DFT results

Co4AlSi3 (space group Im-3m)
functional: PBEsol
net magnetic moment μ: 0.32 Bohr magnetons per atom

L21 MnFe2Si
functional: vdW-DF-cx
net magnetic moment μ: 0.75 Bohr magnetons per atom
experiment: saturation moment per atom = 0.575 μB (saturation magnetization)

CrMn2Ru (space group Fm-3m), lattice fixed to that of CrMn2Ni
functional: WC
remark: doubtful: a control may not isolate what it is meant to, or may not be quite as described
net magnetic moment μ: 1.00 Bohr magnetons per atom

SmNi2P2 (space group Fmmm), ε_biax = +3% in the (001) plane
functional: PBEsol+SOC
net magnetic moment μ: 0.00 Bohr magnetons per atom

Ni4SnSiO8 (space group F-43m)
functional: LDA+U
net magnetic moment μ: 0.57 Bohr magnetons per atom

Ti3Mn2Fe (space group P4/mmm), ε_biax = -3% in the (001) plane
functional: LDA
net magnetic moment μ: 0.00 Bohr magnetons per atom

Mg3Sc4Ir (space group P4/mmm)
functional: BEEF-vdW
remark: doubtful
net magnetic moment μ: 0.08 Bohr magnetons per atom

VCu3 (space group Pm-3m), lattice fixed to that of VIr3
functional: optB88-vdW
net magnetic moment μ: 0.80 Bohr magnetons per atom

AlNiF6 (space group R-3)
functional: PBEsol+SOC
net magnetic moment μ: 0.13 Bohr magnetons per atom

LiLu2RuO6 (space group P21/c), -1.6% uniaxial strain along [010]
functional: r2SCAN
net magnetic moment μ: 0.30 Bohr magnetons per atom

HfZr2Co6Sn3 (space group Immm)
functional: HSE06
net magnetic moment μ: 0.56 Bohr magnetons per atom

MnFeGa2 (space group Fm-3m)
functional: PBEsol
net magnetic moment μ: 0.68 Bohr magnetons per atom